DFT results

WC run on TiTaSi2 (P-6m2), (010) biaxial strain, ε = -3.6% finished: density of states N(E) averaged over approximately EF ± 0.2 eV = 0.581 states/eV per atom, Fermi velocity averaged over the Fermi surface = 5.035 10⁵ m/s
LDA run on ZrMoTe4 (P2/m) finished: density of states N(E) averaged over approximately EF ± 0.2 eV = 0.713 states/eV per atom
PET-OMat-S (machine-learned potential) run on PrCu3C2 (P6/mmm) (remark: without LO-TO splitting) finished: highest optical phonon frequency at Γ = 320 1/cm
PET-OMat-S (machine-learned potential) run on FeCoB2 (I-4m2) finished: mean atomic volume = 7.9 Å³ per atom
r²SCAN run on Zr2GeO6 (P-3m1) finished: electron effective mass m* = 1.35 m₀
PW91 run on GeSSe, atomically thin sheet, uniaxially strained in-plane by +1.2%, normal to a shortest lattice vector (remark: doubtful: the gap is so narrow that the bands may be crossed or inverted) finished: theoretical band gap = 0.06 eV
PBEsol run on NbMoTiVSi4 (Pmm2) finished: mean atomic volume = 14.4 Å³ per atom
HSE06@PBE run on SiGe (Cm), +1.5% shear deformation between [010] and [001] finished: theoretical band gap = 1.01 eV; vs experimental value: Si0.5Ge0.5 (alloy, amorphous): optical gap 1.43 eV (film, hydrogenated a-Si,Ge:H, about 50 at.% Ge, magnetron sputtered, Tauc plot)
PBE run on Ir3Pb2Se2 (R-3m) finished: mean atomic volume = 21.4 Å³ per atom
PBE run on YTiO3 (P63/mmc) finished: magnetic moment = 0.04 μB/atom; vs experimental value: YTiO3 (Pnma): saturation moment per atom 0.166 μB (single crystal)
PET-OMat-S+D3(BJ) (machine-learned potential) run on ScSbSTe2 (R3m), same cell size and shape as InSbSTe2 finished: Voigt–Reuss–Hill shear modulus = 17.70 GPa, Young's modulus (Voigt–Reuss–Hill average) = 44.74 GPa, c11 = 55.03 GPa, c12 = 23.92 GPa, c13 = 19.75 GPa, c33 = 48.78 GPa
HSE06@PBE run on HgInGaTe4 (I-4), (001) biaxial strain, ε = +0.75% finished: theoretical band gap = 1.17 eV
PBE run on LiCo2O4 (P2/m), uniaxial strain ∥ [010]: +1.5% finished: longest O–neighbour distance in the first coordination sphere = 2.164 angstrom, ⟨ε⊥⟩ = -0.412 %
r²SCAN run on Ti9Nb (P-6m2), at 5 gigapascals finished: mean atomic volume = 16.8 Å³ per atom
MACE-MPA-0 (machine-learned potential) run on NaTa2O5 (Cmmm) finished: Debye temperature ΘD from the average sound velocity = 413.9 K
PBEsol run on Ca2RuO4 (Cmce), uniaxial strain ∥ [010]: +1.5% finished: density of states N(E) averaged over approximately EF ± 0.4 eV = 0.421 states/eV per atom, spin polarization near EF = -9.79 %, maximum spin magnetic moment on a single atom = 0.839 μB, E(ε) − E(0) = 0.898 meV per atom, tension-positive uniaxial stress = 1.678 GPa; vs experimental value: Ca2RuO4 (Pbca): ordered moment 1.3 μB (for Ru, by neutron diffraction, on a powder)
PET-MAD-S 1.6 (machine-learned potential) run on CsRbCuInCl6 (F-43m) finished: formation energy per atom = -1.63 eV atom⁻¹
LDA run on ScGe2SbSe5 (P3m1) (remark: doubtful: it includes the strain energy of another functional's geometry) finished: formation energy per atom = -0.59 eV atom⁻¹
PBE run on Rb2Zr2O5 (P4/mmm) finished: bulk modulus B = 83 GPa
PBE+D3(BJ) run on In2TeSe (R3m) finished: formation energy per atom = -0.36 eV atom⁻¹
LDA run on alpha-NaS, (0001) biaxial strain, ε = -1% finished: theoretical band gap = 0.63 eV
r²SCAN run on KAg7Mn2O6 (C2/m) finished: magnetic moment = 0.48 μB/atom
PBEsol run on FePt9 (P-6m2) finished: magnetic moment = 0.37 μB/atom
r²SCAN run on Cu12Sn3Sb (Pmm2), under biaxial strain of +1.5% in the (001) plane, other dimensions fixed finished: density of states N(E) averaged over approximately EF ± 0.4 eV = 0.237 states/eV per atom, average of the two in-plane principal stresses (tension taken as positive) = 3.816 GPa
PBEsol run on Pb2GeSiO8 (P3m1) finished: formation energy per atom = -1.15 eV atom⁻¹
PBE run on CdSiO3 (Cm), same cell size and shape as ZnSiO3 (remark: doubtful) finished: orientationally averaged effective hole mass (harmonic average) = 1.636 m₀
PBE run on monoclinic Na2CO3 finished: mean atomic volume = 12.0 Å³ per atom; vs experimental value: volume 11.52 Å³/atom (diffraction)
MS2 run on BiSb (F-43m) finished: formation energy per atom = 0.35 eV atom⁻¹
SevenNet-0+D3(BJ) (machine-learned potential) run on InAl3O6 (R3) (remark: without LO-TO splitting) finished: highest optical phonon frequency at Γ = 699 1/cm
r²SCAN run on Cr2MoO9 (Cmmm), same cell size and shape as W2MoO9 finished: magnetic moment = 0.00 μB/atom
PBE run on Cs3CoBr5 (I4/mcm), (001) biaxial strain, ε = +2% finished: mean atomic volume = 42.4 Å³ per atom; vs experimental value: unstrained Cs3CoBr5 (I4/mcm): volume 37.39 Å³/atom (diffraction)
PBE+D3(BJ) run on laitakarite (Bi4Se3) (R-3m), +0.8% biaxial strain in the (0001) plane finished: mean atomic volume = 30.0 Å³ per atom; vs experimental value: unstrained Bi4Se3 (R-3m): volume 30.08 Å³/atom (diffraction)